Calculated properties

Within PET-MAD-S 1.6 (machine-learned potential), Rb2NaCaF6 (Fm-3m) (remark: without LO-TO splitting) is found to have a maximum zone-center phonon frequency (no LO-TO splitting) of 417 cm-1. Ga2SeTe2 (#44) was studied in WC, where its calculated bandgap equals 0.96 eV. In experiments on Ga2SeTe2 (defect zincblende with ordered vacancy planes, F-43m), the band gap is 1.22 eV (optical transmission and reflectance).